Q: What does r²SCAN give for Y2ScAlO6 [R-3]?
A: The volume is 11 Å³/atom.

Task: estimate the PBEsol result for ordered AlP0.2Sb0.8 [I-4] (remark: without LO-TO splitting).
Answer: top optical phonon 391 cm-1

Task: estimate the PBEsol+SOC result for Co1 Ir1 Ni1 Ta1 [Pmmm].
Answer: net moment 0.2 μB/atom

Q: What does HSE12s give for Cu1 Nb1 O3 [P21/c] (-2% biaxial strain in the (001) plane)?
A: The calculated smallest direct gap is 2.181 eV and the median energy of the optical transitions is 6.652 eV.
Experiment gives unstrained Cu1 Nb1 O3 (C2/m) a smallest direct gap of 2.09 eV (powder, diffuse reflectance).

Q: What does r2SCAN+D3(BJ)-ATM give for Br4 C4 S3 [P-1]?
A: The volume is 23 Å³/atom.

Task: estimate the r²SCAN result for Ga1 Ni2 Pt1 Sc4 [R-3m].
Answer: density of states within about 0.2 eV of the Fermi level 0.596 states/eV per atom, shear modulus (Hill average) 46.56 GPa, Young's modulus (Hill average) 123.2 GPa, elastic constant C11 184.0 GPa, elastic constant C12 86.23 GPa and elastic constant C13 78.24 GPa

Q: What does r2SCAN0 give for S7 Se3 Sn4 Zr1 [P3m1]?
A: The calculated smallest direct gap is 2.830 eV.

Task: estimate the HSE06 result for indium(I) selenide (In2Se) [Fmm2] (at 4.5 GPa).
Answer: density of states within about 0.2 eV of the Fermi level 0.229 states/eV per atom and mean Fermi velocity 12.07 10⁵ m/s

Q: What does r²SCAN give for Cu2 In1 [I4/mmm]?
A: The calculated band gap is 0.0 eV.

Task: estimate the PBEsol+DMFT result for Cu3 Ge2 O6 Zn1 [P4mm] (on the lattice of Ge2Sn3ZnO6).
Answer: largest lasting moment of a d shell in the paramagnet 0.827 μB and largest instantaneous moment of a d shell 0.933 μB

Q: What does r²SCAN give for BaCaRu2O6 [Pmn21] (at 2.5 GPa)?
A: The longest distance from Ba to its first shell of neighbours is 3.007 Å and the change in volume is -1.286 %.

Q: What does rigid-ion Morse (force field) give for Mg2CoO3 [Immm] (remark: not the ground state)?
A: The shear modulus (Hill average) is 98.71 GPa, the Young's modulus (Hill average) is 247.0 GPa, the highest zone-centre vibration of the computed cell is 685.5 cm⁻¹, the Poisson's ratio (Hill average) is 0.251, the longitudinal speed of sound in a polycrystal is 8.111 km/s and the transverse speed of sound in a polycrystal is 4.676 km/s.

Task: estimate the AM05 result for ordered Al0.75Ga0.25 [Pm-3m] (remark: doubtful).
Answer: density of states within about 0.2 eV of the Fermi level 0.386 states/eV per atom

Task: estimate the r2SCAN+D3(BJ) result for C6H9FO4 [P212121].
Answer: volume 9 Å³/atom
In experiments on it, the volume is 8.98 Å³/atom (150 K, diffraction).

Task: estimate the PBEsol result for Ag1 Co9 Cu2 [P-1] (-1.5% biaxial strain in the (001) plane).
Answer: longest distance from Ag to its first shell of neighbours 2.580 Å and strain normal to the (001) plane 1.751 %

Task: estimate the LDA result for P4 Zr3 [I-43d].
Answer: density of states within about 0.4 eV of the Fermi level 0.241 states/eV per atom

Q: What does PBEsol0 give for In4Al2P3Sb2As [R3] (-2.25% biaxial strain in the (10-10) plane)?
A: The calculated smallest direct gap is 1.085 eV.

Q: What does TM give for Ta5Se4 [I4/m] (remark: doubtful: it includes the strain energy of another functional's geometry)?
A: The energy of formation is -0.5 eV/atom.

Q: What does vdW-DF-C09 give for Se4 V1 Zr1 [P2/m]?
A: The net moment is 0.2 μB/atom.

Task: estimate the PET-MAD-S 1.6 (machine-learned potential) result for FrKGaAgCl6 [F-43m].
Answer: volume 27 Å³/atom

Task: estimate the r²SCAN result for Ti3CoPt2Si3 [P3m1].
Answer: density of states within about 0.2 eV of the Fermi level 0.526 states/eV per atom

Task: estimate the PBEsol+DMFT result for Fe3Pt12Al [P4/mmm] (+2.25% biaxial strain in the (001) plane).
Answer: largest lasting moment of a d shell in the paramagnet 2.898 μB and largest instantaneous moment of a d shell 3.035 μB

Q: What does r2SCAN+D3(BJ) give for C8H9NOS [P-1] (remark: doubtful)?
A: The mean electron mass is 3.44 m_e.

Task: estimate the r2SCAN+rVV10 result for Nb6Pd7 [R-3m].
Answer: energy of formation -0.2 eV/atom

Task: estimate the PBEsol result for Ag1 Au1 Ta3 [Cm].
Answer: density of states within about 0.4 eV of the Fermi level 0.583 states/eV per atom and energy relative to the I4mm order -1.027 meV/atom

Q: What does PBEsol give for Sn3Ge7Si2 [Cm] (+1% biaxial strain in the (010) plane)?
A: The volume is 25 Å³/atom.

Task: estimate the PBEsol result for La3LuBiSb3 [Amm2].
Answer: calculated band gap 0.0 eV

Q: What does r²SCAN give for double perovskite barium manganese tungstate [Fm-3m] (remark: not the ground state)?
A: The lowest optical phonon at the zone centre (negative if imaginary) is 89.75 cm⁻¹.

Q: What does LDA give for In7 Sn2 [P-31m]?
A: The calculated band gap is 0.0 eV.

Q: What does SevenNet-0 (machine-learned potential) give for Ag1 Al1 F6 [R-3]?
A: The shear modulus (Hill average) is 21.61 GPa, the Young's modulus (Hill average) is 52.86 GPa, the elastic constant C11 is 53.93 GPa, the elastic constant C12 is 3.77 GPa, the elastic constant C13 is 30.47 GPa and the elastic constant C33 is 76.14 GPa.

Q: What does r²SCAN give for Mn2 Ni1 Pd3 [C2/m]?
A: The density of states within about 0.2 eV of the Fermi level is 0.590 states/eV per atom, the spin polarisation near the Fermi level is -51.08 % and the largest spin moment on one atom is 4.093 μB.

Q: What does B3PW91 give for 4H-SnS2 [P63mc]?
A: The calculated band gap is 2.5 eV.
In experiments on it, the band gap is 2.22 eV (4-layer polytype, optical absorption).